NaTl-type LiCd (space group Fd-3m)
functional: PBE+SOC
D(E) averaged from about 0.2 eV below to about 0.2 eV above EF: 0.324 states/eV per atom
average Fermi velocity: 10.33 10⁵ m/s

AsBGaSb (space group R3m, No. 160)
functional: r²SCAN
D(E) averaged from about 0.2 eV below to about 0.2 eV above EF: 0.333 states/eV per atom
average Fermi velocity: 9.458 10⁵ m/s

Al3Mo (space group P4/mmm, No. 123)
functional: r²SCAN
D(E) averaged from about 0.2 eV below to about 0.2 eV above EF: 0.441 states/eV per atom
average Fermi velocity: 6.390 10⁵ m/s

HfSe6Zr2 (space group Immm, No. 71)
functional: LDA
remark: doubtful
D(E) averaged from about 0.2 eV below to about 0.2 eV above EF: 0.406 states/eV per atom

AgLiNbZr (space group Pmm2, No. 25), on the lattice of LiZrNbCu
functional: r²SCAN
D(E) averaged from about 0.2 eV below to about 0.2 eV above EF: 0.755 states/eV per atom

ReS2Te2V (space group P-6m2, No. 187)
functional: LDA
D(E) averaged from about 0.2 eV below to about 0.2 eV above EF: 0.536 states/eV per atom

CoMnO6Sr2 (space group P4/mmm, No. 123)
functional: PBEsol
D(E) averaged from about 0.2 eV below to about 0.2 eV above EF: 0.564 states/eV per atom
spin polarisation of the electronic states near the Fermi level: 11.27 %
highest spin moment of any atom: 2.282 Bohr magnetons

α-Fe
functional: PBEsol
D(E) averaged from about 0.2 eV below to about 0.2 eV above EF: 0.949 states/eV per atom
average Fermi velocity: 4.139 10⁵ m/s
spin polarisation of the electronic states near the Fermi level: 45.22 %
G_Hill: 102.7 GPa
aggregate Young's modulus Y (VRH): 267.6 GPa
elastic modulus C11: 328.8 GPa
observed: shear modulus 84 GPa (α, bcc), Young's modulus 200 GPa (α), C11 237 GPa (α, single crystal)

Ga3Mg (space group Pm-3m, No. 221), on the lattice of LuGa3
functional: PBEsol
D(E) averaged from about 0.2 eV below to about 0.2 eV above EF: 0.350 states/eV per atom
average Fermi velocity: 12.34 10⁵ m/s
G_Hill: 15.70 GPa
aggregate Young's modulus Y (VRH): 43.35 GPa
elastic modulus C11: 78.97 GPa
elastic modulus C12: 51.19 GPa

ClNbP (space group P-6m2, No. 187)
functional: vdW-DF-C09
D(E) averaged from about 0.2 eV below to about 0.2 eV above EF: 0.480 states/eV per atom

Al4MoTi (space group Amm2, No. 38)
functional: PW91
D(E) averaged from about 0.2 eV below to about 0.2 eV above EF: 0.473 states/eV per atom

CoF4KNa (space group I4mm, No. 107), on the lattice of NaKMnF4
functional: PBEsol
D(E) averaged from about 0.2 eV below to about 0.2 eV above EF: 0.795 states/eV per atom
spin polarisation of the electronic states near the Fermi level: -100 %
highest spin moment of any atom: 2.611 Bohr magnetons

Cr2P4TaW (space group Amm2, No. 38), at 9 GPa
functional: PBEsol
D(E) averaged from about 0.2 eV below to about 0.2 eV above EF: 0.440 states/eV per atom

Mo5Ta (space group P2/m, No. 10)
functional: RPBE
D(E) averaged from about 0.2 eV below to about 0.2 eV above EF: 0.510 states/eV per atom

HfN4Ta3 (space group R-3m, No. 166)
functional: revPBE
D(E) averaged from about 0.2 eV below to about 0.2 eV above EF: 0.358 states/eV per atom

Pd3IrPt2Ge3 (space group Pm)
functional: r²SCAN
D(E) averaged from about 0.2 eV below to about 0.2 eV above EF: 0.288 states/eV per atom

ErNbS4 (space group I-4m2, No. 119)
functional: r²SCAN
D(E) averaged from about 0.2 eV below to about 0.2 eV above EF: 0.125 states/eV per atom

In2SnTe4, freestanding sheet
functional: r²SCAN+SOC
D(E) averaged from about 0.2 eV below to about 0.2 eV above EF: 0.221 states/eV per atom

Ni2O3S3Y2 (space group P-4m2, No. 115)
functional: PW91
D(E) averaged from about 0.2 eV below to about 0.2 eV above EF: 0.335 states/eV per atom

Li2PtPdZn4 (space group R-3m)
functional: r²SCAN+rVV10
D(E) averaged from about 0.2 eV below to about 0.2 eV above EF: 0.282 states/eV per atom

nickeline (AsNi), at 5 GPa
functional: PBEsol
D(E) averaged from about 0.2 eV below to about 0.2 eV above EF: 0.527 states/eV per atom
m.p.: 1266 K
observed: AsNi (P63/mmc) at ambient pressure: melting point 968 °C

S5TaV (space group Pm, No. 6), at 6 GPa
functional: PBE
D(E) averaged from about 0.2 eV below to about 0.2 eV above EF: 0.388 states/eV per atom

NbMn (space group Cmmm)
functional: PBEsol
D(E) averaged from about 0.2 eV below to about 0.2 eV above EF: 1.120 states/eV per atom
average Fermi velocity: 3.870 10⁵ m/s
spin polarisation of the electronic states near the Fermi level: 33.45 %
highest spin moment of any atom: 0.660 Bohr magnetons

cubic perovskite O3RuSr
functional: WC
D(E) averaged from about 0.2 eV below to about 0.2 eV above EF: 0.550 states/eV per atom
spin polarisation of the electronic states near the Fermi level: 5.66 %
highest spin moment of any atom: 0.949 Bohr magnetons
observed: O3RuSr (Pnma): ordered moment 1.4 μB (for Ru, at a low temperature, by neutron diffraction, on a powder)